Simulation summary

Ba2Si3Ge (space group P-1)
functional: SevenNet-0 (machine-learned potential)
volume: 27.1 Å³/atom

ordered SrHf0.5Ti0.5O3 (space group Amm2), +3% biaxial strain in the (001) plane
functional: PET-OMat-S+D3(BJ) (machine-learned potential)
volume: 13.7 Å³/atom

ordered Mg0.5Cd0.5S0.5Se0.5 (space group P3m1), -2.4% biaxial strain in the (10-10) plane, other dimensions held
functional: DFT (PBE)
energy relative to the unstrained cell: 10.77 meV/atom
mean in-plane stress, positive in tension: -2.851 GPa

Pb3SeTe2 (space group C2/m), Immm order
functional: DFT (PBEsol)
volume: 31.8 Å³/atom

C49 TiSi2 (space group Cmcm), +1% uniaxial strain along [010]
functional: DFT (PBE)
longest distance from Ti to its first shell of neighbours: 2.841 Å
mean transverse strain: -0.158 %

CdS (space group P63mc), +0.5% biaxial strain in the (10-10) plane
functional: DFT-LDA
electron effective mass: 0.10 m_e
experimental value: unstrained CdS (wurtzite, P63mc): electron mass 0.205 m_e (single crystal, exciton magneto-absorption)

NiAgIn3 (space group P3m1), +0.5% biaxial strain in the (10-10) plane
functional: DFT (PBE)
density of states within about 0.2 eV of the Fermi level: 0.292 states/eV per atom
energy relative to the unstrained cell: 0.344 meV/atom
mean in-plane stress, positive in tension: 0.538 GPa

Al6NP5 (space group C222)
functional: DFT (PBE)
density: 2.451 g/cm³
mean distance to the nearest neighbour: 2.207 Å
lattice constant a: 5.321 Å
lattice constant b: 15.84 Å
lattice constant c: 5.319 Å
mean distance from the Al site to its first shell of neighbours: 2.237 Å

TaWN2 (space group Cm), -1.6% biaxial strain in the (001) plane
functional: r2SCAN meta-GGA
volume: 12.0 Å³/atom

A15 trivanadium silicide (space group Pm-3n)
functional: DFT (PBEsol)
lattice constant a: 4.649 Å
density: 5.978 g/cm³
mean distance to the nearest neighbour: 2.393 Å
experimental value: a = 4.71 Å, density 5.69 g/cm³ (Cr3Si type)

HfVTiN3 (space group P3m1), on the lattice of HfZrTiN3
functional: DFT (PBEsol)
mean distance to the nearest neighbour: 2.195 Å
mean distance from the V site to its 6 nearest neighbours: 2.183 Å

ordered ZnAl1.5In0.5Se4 (space group C2)
functional: PET-MAD-S 1.6 (machine-learned potential)
bulk modulus: 42 GPa

SnSi2O6 (space group C2)
functional: DFT (PBE)
remark: doubtful
hole mass (harmonic mean over directions): 3.158 m_e

CsCl-type ruthenium monoaluminide, +1.2% uniaxial strain along [110]
functional: PET-MAD-S 1.6 (machine-learned potential)
lowest optical phonon at the zone centre (negative if imaginary): 308.4 cm⁻¹

Gd3MnB7 (space group Cmcm)
functional: PBE+U
magnetic moment: 1.92 μB/atom

YScLa2O6 (space group P-3m1)
functional: MACE-MPA-0 (machine-learned potential)
elastic constant C44: 34.76 GPa
Poisson's ratio (Hill average): 0.407

Co2PtNi (space group Cmmm), -2.25% uniaxial strain along [001], other dimensions held
functional: vdW-DF-C09
density of states within about 0.2 eV of the Fermi level: 1.078 states/eV per atom
mean Fermi velocity: 3.323 10⁵ m/s
spin polarisation near the Fermi level: -63.33 %
largest spin moment on one atom: 1.600 μB

ordered KTa0.5Nb0.5O3 (space group P4/mmm), +4.5% uniaxial strain along [100]
functional: DFT-LDA
calculated band gap: 1.51 eV
experimental value: unstrained KTa0.5Nb0.5O3 (alloy): band gap 3.6 eV

LiLa2RuO6 (space group P2_1/c), +1.5% biaxial strain in the (100) plane
functional: HSE06@PBE
remark: not the ground state
calculated band gap: 2.25 eV

In2GaP2Sb (space group P3m1)
functional: r2SCAN meta-GGA
hole mass (harmonic mean over directions): 0.114 m_e
shear modulus (Hill average): 34.60 GPa
Young's modulus (Hill average): 87.70 GPa
elastic constant C11: 117.1 GPa
elastic constant C12: 39.67 GPa

MgZn2O3 (space group I-4m2)
functional: DFT (PBEsol)
remark: without LO-TO splitting
highest zone-center phonon: 579 cm-1

RuCuAl (space group F-43m), +3% biaxial strain in the (111) plane
functional: vdW-DF2
remark: without LO-TO splitting
highest zone-center phonon: 247 cm-1

Tl4Ga4SSe7 (space group Pm), +3% biaxial strain in the (001) plane
functional: rev-vdW-DF2
lattice constant a: 7.058 Å
lattice constant b: 4.049 Å
lattice constant c: 15.91 Å
density: 6.141 g/cm³
mean distance to the nearest neighbour: 2.561 Å
shortest distance from S to its first shell of neighbours: 2.635 Å

TlHClF (space group Ima2)
functional: DFT (PBEsol)
formation energy: -1.28 eV/atom

low cristobalite (silicon(IV) oxide)
functional: non-SCC DFTB (tight binding)
volume: 13.5 Å³/atom
experimental value: volume 14.27 Å³/atom (296 K, diffraction)

YScIn2N4 (space group C2)
functional: DFT (PBE)
density: 6.629 g/cm³
mean distance to the nearest neighbour: 2.318 Å
lattice constant a: 6.663 Å
lattice constant b: 13.29 Å
lattice constant c: 5.788 Å
β of the conventional cell: 124.9 °

ordered Ga0.5In0.5N (space group P4/mmm)
functional: LAK
remark: doubtful
density of states within about 0.2 eV of the Fermi level: 0.045 states/eV per atom

TiPtS4 (space group P2/m)
functional: PBE+D3(BJ)
calculated band gap: 0.26 eV

NbMoGa10 (space group R-3)
functional: PW91
remark: doubtful: it includes the strain energy of another functional's geometry
formation energy: -0.10 eV/atom

AgIn (space group C2/m), +1.5% biaxial strain in the (001) plane
functional: DFT-LDA
remark: without LO-TO splitting
highest zone-center phonon: 169 cm-1

Ga2AlN3 (space group P3m1), P3m1 order with 17% unlike pairs
functional: DFT (PBEsol)
lattice constant a: 3.160 Å
lattice constant c: 15.38 Å
density: 5.204 g/cm³
mean distance to the nearest neighbour: 1.921 Å

ZnSn2O5 (space group Cmcm)
functional: HSE06@PBE
calculated band gap: 2.70 eV